How well do first-principles methods describe C7H9N3O2 (P-1)?

Volume
- calculated, r²SCAN+rVV10: 8.94 Å³/atom
- measured: 9.45 Å³/atom (100 K, diffraction)